* Mo3ReS5Se3 (Pm), -1% uniaxial strain along [010]: PBE+D3(BJ) unit-cell edge length a 5.532 angstrom, length of lattice vector b 3.158 angstrom, unit-cell parameter c 12.36 angstrom, calculated density 6.700 g/cm3, average nearest-neighbor distance 2.422 angstrom, shortest bond length from Re to its first coordination sphere 2.368 angstrom
* SrMnO3 (C222_1): SevenNet-0 (machine-learned potential) (remark: not the ground state) average volume per atom 12.3 Å3/atom [experiment: SrMnO3 (P63/mmc): volume 11.64 Å³/atom (diffraction)]
* Ca2RuO4 (Cmce), +2% biaxial strain in the (001) plane, other dimensions held: r2SCAN mean density of states in a window of roughly ±0.4 eV centred on EF 0.222 states/eV per atom, spin polarization ratio near the Fermi energy -85.32 %, maximum local spin moment 1.461 μ_B, strain-induced change in total energy 10.09 meV per atom, average in-plane stress (tensile positive) 6.550 GPa [experiment: unstrained Ca2RuO4 (S-Pbca (insulating)): ordered moment 1.3 μB (for Ru, neutron powder diffraction)]
* CuAlO2 (I4mm), at 8 GPa: PBE+D3(BJ) average volume per atom 11.3 Å3/atom [experiment: CuAlO2 (R-3m) at ambient pressure: volume 10.04 Å³/atom (diffraction)]
* Hg6SSe5 (Cm): PET-OMAD-S+D3(BJ) (machine-learned potential) E_form -0.14 eV per atom
* Hf4C3N (R-3m), +1% biaxial strain in the (0001) plane, other dimensions held: PET-OMAD-S (machine-learned potential) strain-induced change in total energy 4.237 meV per atom, average in-plane stress (tensile positive) 5.516 GPa
* CoNi2Al (R-3m), on the lattice of CoCu2Al: PBEsol net spin moment 0.58 μB/atom
* MoSe2, freestanding sheet, +1% biaxial strain in its plane: Stillinger-Weber (force field) (remark: without LO-TO splitting) ω_max(Γ) 404 cm-1
* HfGeO4 (Cmmm): LDA directionally averaged hole effective mass (harmonic mean) 1.754 m_0
* GeSi3O8 (P2/m), -2.4% uniaxial strain along [100]: PBE distance from Ge to its farthest first-shell neighbor 1.941 angstrom, mean strain normal to the load axis 0.674 %
* WMoS3Se (Cm), +0.75% biaxial strain in the (100) plane: PBE+D3(BJ) (remark: doubtful) conduction-band effective mass 0.59 m_0
* BiSbTe2 (P3m1): LDA E_form -0.14 eV per atom
* Pd2Ni2SiGe3 (Pm), -1% biaxial strain in the (001) plane: SevenNet-0 (machine-learned potential) strain-induced change in total energy 1.065 meV per atom, average in-plane stress (tensile positive) -1.172 GPa
* InGaSbBi (R3m): PBE mean density of states in a window of roughly ±0.4 eV centred on EF 0.117 states/eV per atom
* InBP2 (R3m): PBE average volume per atom 18.5 Å3/atom
* Nb4CS3 (P3m1): PET-MAD-S 1.6 (machine-learned potential) E_form -0.87 eV per atom
* CaCu2O2 (I4_1/amd), +1.6% uniaxial strain along [110], other dimensions held: PBE+D3(BJ)+U theoretical Eg (direct) 2.154 eV
* GeSiCSn (Pmn2_1), +1.5% uniaxial strain along [100]: SevenNet-l3i5 (machine-learned potential) strain-induced change in total energy 1.705 meV per atom, σ_uniaxial (tensile > 0) 2.091 GPa
* ZrPt3Si3Ge (Pm), +2% biaxial strain in the (001) plane: PBEsol distance from Zr to its farthest first-shell neighbor 3.370 angstrom, out-of-plane strain ε⊥ for the (001) orientation -2.618 %
* NiAl7 (Cmmm), -3% uniaxial strain along [100], other dimensions held: EAM (force field) strain-induced change in total energy 5.918 meV per atom, σ_uniaxial (tensile > 0) -3.852 GPa
* Au3In (Fm-3m): r2SCAN calculated density 15.80 g/cm3, average nearest-neighbor distance 2.888 angstrom, unit-cell edge length a 6.669 angstrom, ⟨d⟩ from the In site to its 8 NNs 2.888 angstrom
* NaLiTa2O6 (R3): MACE-MPA-0 (machine-learned potential) average volume per atom 11.7 Å3/atom
* Ir2GeSi (P2_1), +1.5% biaxial strain in the (001) plane: PBE (remark: doubtful) mean density of states in a window of roughly ±0.2 eV centred on EF 0.128 states/eV per atom
* AgP2 (P2_1/c), +3% shear strain between [001] and [010]: SevenNet-0 (machine-learned potential) strain-induced change in total energy 0.808 meV per atom, τ 0.458 GPa
* Sn2Pt2S7Se (Cm), +1.5% uniaxial strain along [100]: PBE+D3(BJ) average volume per atom 21.2 Å3/atom
* AlB6N6As (Fmm2): LDA mean density of states in a window of roughly ±0.4 eV centred on EF 0.072 states/eV per atom
* zinc-blende ZnTe, +0.8% biaxial strain in the (001) plane: PBE0@PBE theoretical Eg (direct) 2.823 eV [experiment: unstrained ZnTe (zincblende, F-43m): band gap 2.3 eV]
* Ta2WPtSi4 (Pm): LDA (remark: doubtful: it includes the strain energy of another functional's geometry) E_form -0.25 eV per atom
* SnPt2S3Se3 (P3m1), +1.5% uniaxial strain along [11-20]: GLLB-SC theoretical VBM–CBM gap 0.62 eV
* NiZnN2Cl2 (Amm2): PBE (remark: doubtful: it includes the strain energy of another functional's geometry) E_form 0.29 eV per atom
* Sr3Zr2NbO9 (P-3m1), +2.25% uniaxial strain along [11-20]: PBE unit-cell edge length a 5.850 angstrom, unit-cell parameter c 7.105 angstrom, calculated density 5.302 g/cm3, average nearest-neighbor distance 2.192 angstrom, distance from Sr to its farthest first-shell neighbor 3.078 angstrom, mean strain normal to the load axis -0.746 %
* Hf2ZrSiO8 (Cmmm): r2SCAN calculated density 7.428 g/cm3, average nearest-neighbor distance 1.920 angstrom, unit-cell edge length a 6.574 angstrom, length of lattice vector b 6.612 angstrom, unit-cell parameter c 6.215 angstrom, ⟨d⟩ from the Si site to its 6 NNs 1.830 angstrom